## Cs2TlMnCl6 (cesium thallium manganese chloride), (110)-cut slab, ~8 Å thick, indexed on the ordered crystal's axes, outermost Cl replaced by I
DFT-HSE06 results
net moment: 0.4 μB per atom

## Mg3Sc9O2 (magnesium scandium oxide) (space group P-3m1, #164), Cu replacing Mg (site 2 of 2), 1 out of 6
DFT-PBEsol results
substitution energy: 0.0 eV

## Ta3Pt (space group Pm-3n)
EAM (force field) results
Poisson's ratio (Hill average): 0.368
longitudinal speed of sound in a polycrystal: 3.808 km/s
transverse speed of sound in a polycrystal: 1.739 km/s
elastic Debye temperature: 222.2 K

## Ta-Ti-Ru compound Ta2Ti3Ru7 (space group P3m1, #156)
DFT-r2SCAN results
remark: doubtful: the cell and its end members may not have kept one structure
energy of mixing from Ti5Ru7 and Ta5Ru7 in the P-3m1 structure: -8.154 meV/atom

## Al4AsSb3 (space group P3m1), (11-20) surface, 6.4 Å film
HSEsol results
electron affinity: 4.4 eV

## Ca5NbN4F2 (space group Amm2, #38), neutral Ca interstitial, 36 atoms per supercell
DFT-HSE06 results
density of states within about 0.4 eV of the Fermi level: 0.078 states/eV per atom

## Cs3VO2S2 (space group Imm2)
DFT-r2SCAN results
remark: doubtful: it relaxed to a cell whose proportions differ from the given one's by over 8%
volume: 32 Å³ per atom

## Ag-Al compound AgAl5 (space group P4/mmm, #123)
DFT (LDA) results
density of states within about 0.4 eV of the Fermi level: 0.373 states/eV per atom

## Fe2PtPd (space group P4/mmm)
DFT-HSE06 results
remark: doubtful: it includes the strain energy of another functional's geometry
energy of formation: -0.4 eV per atom

## In3AlAs4 (space group Pm)
HISS results
calculated widest gap near the Fermi level: 1.221 eV
calculated gap between filled and empty levels: 1.221 eV

## Sr4Hf3TiO11 (strontium hafnium titanium oxide) (space group Pm, #6)
DFT-r2SCAN results
volume: 14 Å³ per atom

## 2H-WS2 (space group P63/mmc), sheet, 1 layer
HSE06@PBE results
calculated band gap: 2.4 eV
experiment: WS2 (single layer 1H, P63/mmc): band gap 2.4 eV (monolayer, film)

## Fe4Co3 (space group I4/mmm)
MACE-MPA-0 (machine-learned potential) results
energy of formation: 0.0 eV per atom

## Rh-Zn-Ga compound RhZn2Ga (space group P63/mmc, #194)
DFT (LDA) results
density of states within about 0.2 eV of the Fermi level: 0.462 states/eV per atom

## MgZn4S4Se (space group Imm2, #44), (100) slab, slab thickness = 3.9 Å
DFT-PBEsol results
surface energy: 0.4 J/m²

## Ta-Pd-Pt compound Ta8PdPt (space group P-1, #2)
rVV10 results
remark: doubtful: it includes the strain energy of another functional's geometry
energy of mixing from Ta4Pt and Ta4Pd in the I4/m structure: -1.415 meV/atom

## Y3WO7 (yttrium tungsten oxide) (space group C2221, #20), neutral W-site vacancy, 44 atoms per supercell
WC results
density of states within about 0.4 eV of the Fermi level: 0.393 states/eV per atom

## LaRuRhAs2 (lanthanum ruthenium rhodium arsenide) (space group I-4m2, #119), neutral Ru interstitial, 25-atom cell, μ_i = μ_i(pure element)
DFT-r2SCAN results
defect formation energy: 1.9 eV

## cubic BaNbO3
DFT-r2SCAN results
reflectance at 589 nm: 36.15 %
refractive index at 589 nm: 0.292
extinction coefficient at 589 nm: 0.402
refractive index at 193 nm: 1.211
extinction coefficient at 193 nm: 0.916

## RuIr2NiAl4 (space group P4mm)
SOGGA results
density of states within about 0.2 eV of the Fermi level: 0.225 states/eV per atom

## A15 triniobium aluminide, As replacing Nb, 1 out of 24
AM05 results
remark: doubtful: it includes the strain energy of another functional's geometry
substitution energy: -0.6 eV

## CrPt7 (space group Fm-3m)
DFT-HSE06 results
density of states within about 0.4 eV of the Fermi level: 0.874 states/eV per atom
largest spin moment on one atom: 3.648 μB

## Ti-Ru-Ir compound Ti6Ru5Ir (space group Immm, #71), Mn replacing Ti (next to 2 Ir and 6 Ru), 1 out of 12
DFT-r2SCAN results
substitution energy: 0.9 eV

## Ca2Pb2TeS3 (space group I4/mmm, #139)
DFT-HSE06 results
mean electron mass: 0.18 electron masses

## ordered Mg0.5Zn0.5Sc (space group P4/mmm, #123), neutral Sc on the Zn site, 32 atoms per supercell
DFT-r2SCAN results
density of states within about 0.4 eV of the Fermi level: 0.977 states/eV per atom

## Sc-Fe-Ga compound Sc4FeGa3 (space group P4/mmm, #123), (110) slab, slab thickness = 6.8 Å
DFT-HSE06 results
calculated band gap: 0.0 eV

## Nb-Co compound Nb2Co7 (space group C2/m, #12), (001) slab, slab thickness = 5.8 Å
DFT-r2SCAN results
density of states within about 0.2 eV of the Fermi level: 1.250 states/eV per atom
spin polarisation near the Fermi level: -51.89 %
largest spin moment on one atom: 1.820 μB

## CsMnAs (cesium manganese arsenide) (space group P4/nmm, #129), neutral Mn on the As site, 24 atoms per supercell
DFT (LDA) results
spin polarisation near the Fermi level: 3.39 %
net spin moment of the cell: 5.337 μB
largest spin moment on one atom: 3.231 μB

## Sc26CdN27 (scandium cadmium nitride) (space group Fm-3m, #225)
BEEF-vdW results
density of states within about 0.4 eV of the Fermi level: 0.138 states/eV per atom

## CaIrB (calcium iridium boride) (space group C2/m, #12), (110) slab, slab thickness = 10.9 Å
DFT-PBEsol results
surface energy: 1.3 J/m²

## MnCo3B2 (manganese cobalt boride) (space group Fmm2, #42), (110) slab, slab thickness = 5.4 Å
HSE03 results
density of states within about 0.2 eV of the Fermi level: 0.257 states/eV per atom
spin polarisation near the Fermi level: 9.64 %
largest spin moment on one atom: 3.874 μB

## ZnN4H8Cl2 (space group C2/m, #12), S replacing Cl, 1 out of 6
DFT-PBEsol results
substitution energy: 3.1 eV